Formula, Symmetry, Functional, Remark, ΔHf [eV atom⁻¹], measured
PdFe3, Fm-3m, GGA-PBEsol, -, 0.10, -
Ti3WGe3Si5, P2, PET-OMAD-S (machine-learned potential), -, -0.51, -
Mo3WSTe7, Pm, optB88-vdW, -, -0.19, -
SiO2, Fddd, GGA-PBE, -, -2.79, "SiO2 (alpha quartz, P3121): formation enthalpy -910.94 kJ/mol"
Bi2Sb2Se3Te3, Cm, PBE+D3(BJ), -, -0.19, -
ZrSc2SrO6, P2_1/c, GGA-PBE, doubtful: it includes the strain energy of another functional's geometry, -3.20, -
Ni6CoMn, R-3m, GGA-PBEsol, -, 0.08, -
LiMnBi2, P4/nmm, r²SCAN, not the ground state; doubtful: it includes the strain energy of another functional's geometry, -0.04, -
Sb2Te3 (antimony tritelluride), R-3m, PBE+D3(BJ), -, -0.13, "formation enthalpy -58.9 kJ/mol, or -0.122 eV per atom (at 298 K, by electromotive force measurements)"
SnPdS2, Imma, GGA-PBE, doubtful: it includes the strain energy of another functional's geometry, -0.38, -
Sr2BiH, P4/mmm, GGA-PBE, -, -0.71, -
ScLaSi2O7, C2, revTPSS, doubtful: it includes the strain energy of another functional's geometry, -3.20, -
Ta2ZrC3, Cmcm, GGA-PBE, doubtful: it includes the strain energy of another functional's geometry, -0.77, -
Ru3VZr2Si3, Amm2, PET-OMat-S (machine-learned potential), -, -0.77, -
ordered Sn0.125Ge0.125Si0.75, Pm, r²SCAN, doubtful: it includes the strain energy of another functional's geometry, 0.08, -
HfVCSi, R3m, DFT-LDA, doubtful: it includes the strain energy of another functional's geometry, -0.54, -
NbZr4N5, I4/mmm, optB88-vdW, doubtful: it includes the strain energy of another functional's geometry, -1.79, -
SnTiSr2O6, P4/mmm, rVV10, doubtful: it includes the strain energy of another functional's geometry, -2.87, -
Ge3C2S2, P3, GGA-PBEsol, -, 0.46, -
Na2TeO3 (disodium tellurite), Pma2, GGA-PBE, doubtful: it includes the strain energy of another functional's geometry, -1.35, Na2TeO3 (P21/c): formation enthalpy -1.733 eV/atom
Ba4PbZr5O15, P4/mmm, r²SCAN, -, -3.46, -
Mn4TmB4, P4_2/n, GGA-PBE, -, -0.45, -
CoRuMo2Ta4, R-3m, GGA-PBEsol, -, -0.24, -
V2Ti2Si3Ge, Pmmm, r2SCAN+rVV10, doubtful: it includes the strain energy of another functional's geometry, -0.40, -